Task: estimate the BEEF-vdW result for A15 Mo3Ir (remark: without LO-TO splitting).
Answer: maximum zone-center phonon frequency (no LO-TO splitting) 262 cm-1

Q: What does GGA-PBEsol give for CuAgGeS2Te (Cm, No. 8) (remark: without LO-TO splitting)?
A: The maximum zone-center phonon frequency (no LO-TO splitting) is 369 cm-1.

Q: What does GGA-PBEsol give for KLiTlSb (R3m, No. 160) (remark: without LO-TO splitting)?
A: The maximum zone-center phonon frequency (no LO-TO splitting) is 357 cm-1.

Task: estimate the GGA-PBEsol result for In2O (diindium monoxide) (P63mc, No. 186) (remark: without LO-TO splitting).
Answer: maximum zone-center phonon frequency (no LO-TO splitting) 230 cm-1

Q: What does N12 give for GaNbO4 (F-43m) (+1.5% uniaxial strain along [110], other dimensions held) (remark: without LO-TO splitting)?
A: The maximum zone-center phonon frequency (no LO-TO splitting) is 999 cm-1.

Q: What does PET-OMAD-S (machine-learned potential) give for Sn2PbSiO8 (C2/m, No. 12) (remark: without LO-TO splitting)?
A: The maximum zone-center phonon frequency (no LO-TO splitting) is 751 cm-1.

Task: estimate the SevenNet-0 (machine-learned potential) result for Hf2Zr2CN3 (P4/mmm, No. 123) (remark: without LO-TO splitting).
Answer: maximum zone-center phonon frequency (no LO-TO splitting) 518 cm-1

Q: What does HSE give for ZrTi2GeO8 (I-4, No. 82) (at the lattice parameters of Hf2ZrGeO8) (remark: without LO-TO splitting)?
A: The maximum zone-center phonon frequency (no LO-TO splitting) is 726 cm-1.

Q: What does Hartree-Fock give for CuZn2GaTe4 (I-42m, No. 121) (biaxially strained by -0.8% in the (100) plane) (remark: without LO-TO splitting)?
A: The maximum zone-center phonon frequency (no LO-TO splitting) is 208 cm-1.

Q: What does SOGGA give for CoPd3 (P4/mmm, No. 123) (biaxially strained by +2% in the (001) plane) (remark: without LO-TO splitting)?
A: The maximum zone-center phonon frequency (no LO-TO splitting) is 250 cm-1.

Task: estimate the GGA-PBEsol result for BaLaPt4 (F-43m, No. 216) (remark: without LO-TO splitting).
Answer: maximum zone-center phonon frequency (no LO-TO splitting) 194 cm-1

When AgNCO (P21/m) is measured, the highest zone-centre phonon is 2152 cm⁻¹ (powder, FT-IR absorption).
Q: What does LDA give for AgNCO (P21/m) (remark: without LO-TO splitting)?
A: The maximum zone-center phonon frequency (no LO-TO splitting) is 2278 cm-1.

Task: estimate the PET-OMAD-S+D3(BJ) (machine-learned potential) result for ordered CdS0.6Te0.4 (I-4m2, No. 119) (uniaxial strain ε = -0.75% along [001]) (remark: without LO-TO splitting).
Answer: maximum zone-center phonon frequency (no LO-TO splitting) 286 cm-1

Q: What does r²SCAN give for K3AuC4N4 (R3c) (remark: without LO-TO splitting)?
A: The maximum zone-center phonon frequency (no LO-TO splitting) is 2144 cm-1.

Task: estimate the r²SCAN result for Cd2MgZn3Se6 (P1, No. 1) (at the lattice parameters of Cd2MgZn3S6) (remark: without LO-TO splitting).
Answer: maximum zone-center phonon frequency (no LO-TO splitting) 375 cm-1

Q: What does r²SCAN give for CaSn2As (P4/mmm) (remark: without LO-TO splitting)?
A: The maximum zone-center phonon frequency (no LO-TO splitting) is 177 cm-1.